Computed values

Task: estimate the r2SCAN result for tetragonal LaRuSi (P4/nmm).
Answer: volume 21.6 Å³/atom
Experimentally, it has a volume of 20.92 Å³/atom (diffraction).

Task: estimate the r2SCAN result for the (001) face of monoclinic Li₅SbO₅ (C2/m).
Answer: surface energy 0.81 J/m2

Task: estimate the r2SCAN result for tetragonal CaBeAsF (P4/nmm).
Answer: bulk modulus 74 GPa

Q: What does r2SCAN give for the (11-20) surface of Nb3S4 (P63/m)?
A: The work function is 4.72 eV.

Task: estimate the r2SCAN result for trigonal TlCrTe₂ (P3̄m1) (remark: the magnetic order is undecided).
Answer: largest atomic moment 3.29 μB, magnetisation 0.00 T, size of the spin polarisation at Fermi level 0.00 % and lead of parallel spins over the best other order -1 meV per magnetic atom

Q: What does r2SCAN give for Cu2HgGeSeS3 (Cm)?
A: The density is 5.78 g/cm³, the energy above competing phases is 24 meV/atom and the cohesive energy is 3.30 eV/atom.

Q: What does r2SCAN give for tetragonal ordered AgIn₀.₅Ga₀.₅Te₂ (I4̄)?
A: The volume is 32.4 Å³/atom.

Task: estimate the diffusion Monte Carlo on cohesion (with LDA's fixed nodes, against r2SCAN+rVV10) result for trigonal SrCa₂N₂ (P3̄m1).
Answer: correction by diffusion Monte Carlo to the cohesive energy -0.32 eV per atom

Q: What does AFQMC on cohesion (with the RPA's size correction) give for chalcopyrite MgSnAs₂?
A: The cohesive energy by AFQMC is 3.13 eV per atom and the share of the cohesive energy that comes from correlation is 49.2 %.

Task: estimate the r2SCAN result for the (100) face of perovskite gadolinium orthogallate.
Answer: surface energy 1.38 J/m2

Q: What does HSE06 give for wolframite indium tantalate (P2/c)?
A: The calculated least direct gap is 5.53 eV, the density is 8.25 g/cm³ and the energy above competing phases is -54 meV/atom.

Q: What does a constant relaxation time in r2SCAN with spin-orbit coupling give for tetragonal CoGa₃ (P4₂/mnm) (temperature: 300)?
A: The Seebeck coefficient without doping at 300 K is -5 μV/K.

Task: estimate the r2SCAN+rVV10 result for the (001) face of orthorhombic NaTlS₃ (Cmc2₁).
Answer: surface energy 0.33 J/m2

Task: estimate the HSE06 result for orthorhombic Au₂O₃ (auric oxide) (Fdd2).
Answer: calculated band gap 2.52 eV

Q: What does r2SCAN give for hexagonal Th₃Pt₅ (P6̄2m)?
A: The shear modulus is 41 GPa and the Young's modulus is 112 GPa.

Task: estimate the diffusion Monte Carlo on cohesion (with LDA's fixed nodes, against r2SCAN+rVV10) result for ilmenite-type lithium metaarsenate (R3̄).
Answer: correction by diffusion Monte Carlo to the cohesive energy -0.04 eV per atom

Q: What does r2SCAN give for the (121) face of orthorhombic LuAlO₃ (LuAP) (Pnma)?
A: The surface energy is 1.74 J/m2.

Q: What does r2SCAN+rVV10 give for monoclinic La₄CS₃ (P2/c)?
A: The net magnetic moment is 0.00 μB/atom.

Q: What does r2SCAN+DMFT at 600 K give for PbTiO4 (I41md)?
A: The share of one kind of magnetic ion in the states at the poorer edge of the gap by DMFT is 0.00 %.

Task: estimate the G₀W₀@r2SCAN result for scheelite-type hafnium germanate.
Answer: calculated excess of the least direct gap over the band gap by G0W0, before the exciton 0.11 eV

Task: estimate the r2SCAN result for TlFe(BO3)2 (R-3).
Answer: shear modulus 68 GPa and Young's modulus 180 GPa

Task: estimate the r2SCAN result for stannite Cu2ZnSiTe4 (I-42m).
Answer: volume 26.6 Å³/atom

Q: What does r2SCAN+rVV10 give for orthorhombic CsBaBi (Pnma)?
A: The calculated least direct gap is 1.21 eV.

Q: What does a learned potential, Reuss's bound at 300 K, on a structure that the potential relaxed and DFT didn't give for monoclinic CoTeO₄ (P2₁/c)?
A: The Reuss bulk modulus at 300 K by a learned potential is 159.4 GPa.

Task: estimate the r2SCAN result for beta-potassium silanide.
Answer: volume 16.0 Å³/atom
When it is measured, the volume is 16.26 Å³/atom (diffraction).

Q: What does r2SCAN give for the (201) surface of CoTi2S4 (C2/m)?
A: The work function is 5.01 eV.

Task: estimate the HSE06 result for rhombohedral LiCa₃RuO₆ (R3̄c).
Answer: calculated band gap 2.85 eV

Q: What does r2SCAN give for orthorhombic Zr₂VN₃ (Immm)?
A: The formation energy is -1.69 eV/atom.

Q: What does r2SCAN give for orthorhombic CsK₂Au₇ (Amm2)?
A: The formation energy is -0.31 eV/atom.

Q: What does r2SCAN give for the (102) face of tetragonal ordered BeGe₀.₅Si₀.₅P₂ (I4̄)?
A: The surface energy is 1.22 J/m2.

Q: What does r2SCAN+rVV10 give for monoclinic CuVO₃ (C2/c)?
A: The net magnetic moment is 0.00 μB/atom.

Q: What does HSE06 give for cubic YAl₃N₄ (P4̄3m)?
A: The calculated least direct gap is 4.40 eV.